According to GGA-PBEsol, Ti2Te (P6_3/mmc) has a volume of 19.4 A^3/atom.
According to MACE-MPA-0+D3(BJ) (machine-learned potential), MgCuP (F-43m) has a formation energy from the elements of -0.37 eV atom⁻¹.
According to r2SCAN+D3(BJ)-ATM, Na3TaSe4 (I-42m) has an effective mass of electrons of 1.07 mₑ.
According to vdW-DF-C09, LiTi2C (Cm) has a DOS near E_F (about ±0.4 eV) of 0.798 states/eV per atom.
At the optB86b-vdW level, RbInBr3 (Imm2) shows an effective mass of electrons of 1.09 mₑ.
According to vdW-DF-C09, Pt2Cu3 (R-3m) (+1.2% (0001) biaxial strain) has a volume of 13.3 A^3/atom.
In experiments on Ca2NiN2 (I4/mmm), the volume is 15.56 Å³/atom (297 K, diffraction). At the PBE0 level, Ca2NiN2 (I4/mmm) shows a volume of 15.4 A^3/atom.
At the PET-OMat-S (machine-learned potential) level, MgSbS2I (C2/m) shows a bulk modulus of 27 GPa.
According to DFT-LDA, CaCu2SiS4 (I-42m) has a volume of 18.7 A^3/atom.
At the GGA-PBEsol level, V4In3 (P6/mmm) (at the lattice parameters of Ti4In3) (remark: doubtful) shows a net magnetic moment μ of 0.40 μB/atom.
According to mBEEF, MgIn2Te4 (I4/m) has a formation energy from the elements of -0.50 eV atom⁻¹.
According to r2SCAN meta-GGA, theta-MnN (I4/mmm) (-1.5% uniaxial strain along [110]) has a net magnetic moment μ of 0.00 μB/atom.